Compound, Space group, Method, Mean atomic volume [Å^3/atom], observed
cubic NaClO3, No. 198, r2SCANh, 13.9, volume 14.18 Å³/atom (diffraction)
o-SiP, -, GGA-PBEsol, 20.3, "volume 20.64 Å³/atom (293 K, diffraction)"
spinel CoCr2O4, Fd-3m, MS2, 10.3, volume 10.34 Å³/atom (diffraction)
post-perovskite CaPtO3, -, RPBE, 12.2, volume 11.40 Å³/atom (diffraction)
tetragonal La5Si3, No. 140, HSE, 28.2, volume 28.05 Å³/atom (diffraction)
KBH4, P42/nmc, BEEF-vdW, 12.9, volume 12.01 Å³/atom (diffraction)
hexagonal LaBr3, P63/m, BLYP, 35.2, volume 30.98 Å³/atom (diffraction)
zinc-blende CuF, -, "PET-OMat (a learned potential that was trained on PBE), at its own relaxed structure and not DFT's", 14.3, -
D023 HfAl3, -, "PET-MAD (a learned potential that was trained on r2SCAN), at its own relaxed structure and not DFT's", 16.9, -
Ti2GeC MAX phase, No. 194, r²SCAN, 13.3, -
zircon-type HoVO4, -, BLYP, 13.8, volume 13.30 Å³/atom (diffraction)
monoclinic Na7Co2O6, No. 15, BEEF-vdW, 14.8, volume 14.47 Å³/atom (diffraction)